HgNiO2 (P63/mmc)
functional: r2SCAN+rVV10
formation energy: -0.83 eV/atom

GdPt2Cu3 (R3m)
functional: r2SCAN+rVV10
density: 13.47 g/cm³
energy above competing phases: 39 meV/atom
cohesive energy: 5.36 eV/atom
states at Fermi level: 0.30 per eV per atom

B2 RbI
functional: r2SCAN meta-GGA
density: 4.05 g/cm³
energy above competing phases: 27 meV/atom
cohesive energy: 2.70 eV/atom
measured: RbI (Fm-3m): density = 3.585 g/cm³ (single crystal, 220 K), cohesive energy = 123.6 kcal/mol (experimental atomization energy per formula unit)

rock-salt RbBr
functional: a learned potential, at 300 K with vibrations, on a structure that the potential relaxed and DFT didn't
volume at 300 K with vibrations by a learned potential: 40.80 Å³ per atom
measured: volume = 40.65 Å³/atom (diffraction)

GeSiO4 (R3)
functional: r2SCAN meta-GGA
density: 2.38 g/cm³
energy above competing phases: 62 meV/atom
cohesive energy: 5.68 eV/atom

barium cobalt antimonide Ba2CoSb2 (Ibam)
functional: r2SCAN+rVV10
density: 5.55 g/cm³
energy above competing phases: 157 meV/atom
cohesive energy: 3.83 eV/atom
states at Fermi level: 0.41 per eV per atom

TaI2Cl3 (Pmmn)
functional: r2SCAN+D4
lattice energy: 56.9 kJ/mol

rubidium sodium mercury chloride RbNaHgCl4 (Ama2)
functional: r2SCAN+rVV10
net magnetic moment: 0.00 μB/atom

Pd2(OH)F3 (P21)
functional: r2SCAN meta-GGA
largest altermagnetic splitting: 0.23 eV
mean altermagnetic splitting: 0.023 eV
lead of the best altermagnetic order over the best other: 16.9 meV per magnetic atom

Ca3BiS3Br3 (R-3m)
functional: r2SCAN+rVV10
volume: 27.6 Å³/atom

SbAs3Te2S4 (P21)
functional: r2SCAN+D4
formation energy: -0.11 eV/atom

sodium tantalum niobium oxide Na2TaNbO6 (R3), start: r²SCAN
functional: G0W0 from r2SCAN
least direct gap by G0W0 from r2SCAN: 6.57 eV
excess of the least direct gap over the band gap by G0W0 from r2SCAN: 0.00 eV